Calculated properties

MACE-MPA-0 (machine-learned potential) predicts that 2H-Au ([1-100], [0001] shear strain component = +3.6%) (remark: without LO-TO splitting) has a maximum zone-center phonon frequency (no LO-TO splitting) of 131 cm⁻¹. MACE-MPA-0 (machine-learned potential) predicts that Ga2Al2PSb3 (space group R3m, #160) (remark: without LO-TO splitting) has a maximum zone-center phonon frequency (no LO-TO splitting) of 401 cm⁻¹. LDA predicts that L10 ZnPd (space group P4/mmm) (on the lattice of FePd) has a density of states within about 0.2 eV of the Fermi energy of 0.260 states/eV per atom and an average v_F of 10.34 10⁵ m/s. LDA (VWN) predicts that ZrMn2 (space group Fd-3m) (on the lattice of ZrZn2) has a density of states within about 0.2 eV of the Fermi energy of 1.293 states/eV per atom, a spin polarisation in the vicinity of the Fermi level of 51.16 % and a largest single-site spin moment (m_max) of 1.221 Bohr magnetons. r²SCAN gives W2SiGeO8 (space group Pm, #6) (remark: doubtful: it includes the strain energy of another functional's geometry) a formation energy from the elements of -2.15 eV per atom. WC predicts that CdAuP3 (space group C2/m, #12) has an average volume per atom of 19.9 Å^3/atom. r²SCAN gives hcp Rh (under 4.5 GPa pressure) an average volume per atom of 13.6 Å^3/atom. Experimentally, Rh (Fm-3m) at ambient pressure has a volume of 13.75 Å³/atom (diffraction). PBEsol predicts that Pb2SnTiO6 (space group Fm-3m, #225) (remark: without LO-TO splitting) has a maximum zone-center phonon frequency (no LO-TO splitting) of 798 cm⁻¹. PBE predicts that Ni3Sn2Sb2 (space group C2/m, #12) ((001)-plane biaxial strain: +1%) has a density of states within about 0.2 eV of the Fermi energy of 0.457 states/eV per atom, an E_strain of 1.774 meV/atom and an average in-plane normal stress (+ tensile, − compressive) of 1.458 GPa. PBE predicts that LiAlSn2As4 (space group I-4, #82) (under 3 GPa pressure) has a calculated VBM–CBM gap of 0.72 eV. PBE predicts that B20 RuGe (space group P213, #198) has an average volume per atom of 14.6 Å^3/atom. MACE-MPA-0 (machine-learned potential) gives a two-dimensional crystal of CdI2 a formation energy from the elements of -0.76 eV per atom. Stillinger-Weber (force field) gives Zn2SSe (space group P-4m2) an energy relative to the R3m ordering of -1.908 meV/atom. rev-vdW-DF2 predicts that MnCoPtNi (space group Pmmm, #47) has a magnetization M of 1.09 μB/atom. rigid-ion Morse (force field) predicts that CoZn2O3 (space group Cm) has a bulk modulus B of 140 GPa. PBE gives W7Cr (space group C2/m) a mean Cr-site bond distance (CN = 8) of 2.721 Å. PBE gives Mo4GaSe8 (space group F-43m) (+1.6% biaxial strain in the (001) plane, other dimensions held) (remark: doubtful: the smearing may have much effect on the result) a spin polarisation in the vicinity of the Fermi level of -30.72 % and a largest single-site spin moment (m_max) of 0.241 Bohr magnetons. PBE+U gives Ba3Cr2SnO9 (space group P63mc, #186) an a of 5.803 Å and a c-axis length of 14.21 Å. LDA predicts that beta-GeTe has a calculated VBM–CBM gap of 0.18 eV. When GeTe (R3m) is measured, the optical gap is 0.5 eV. r2SCAN+rVV10 predicts that WCr3O12 (space group Pm) has an orientationally averaged effective hole mass (harmonic average) of 2.130 m0. PBE predicts that CdZn3S3Se (space group Cm, #8) ((001)-plane biaxial strain: +1.6%) has a static relative permittivity of 10.1. PBE gives ordered MgS0.5Te0.5 (space group P3m1, #156) an a of 4.316 Å, a c-axis length of 7.018 Å, a ρ of 3.055 g/cm3, an average nearest-neighbor distance of 2.554 Å, a shortest center-to-vertex distance in the Te coordination polyhedron of 2.737 Å and a maximum first-shell bond length around tellurium of 2.823 Å. PW91 gives CoVSe4 (space group Cmmm, #65) a softest optical mode frequency at q = 0 (negative if unstable) of -46.58 cm⁻¹. PBEsol predicts that PrAu2Al2 (space group P4/nmm, #129) ((110)-plane biaxial strain: -0.75%) has a calculated VBM–CBM gap of 0.00 eV.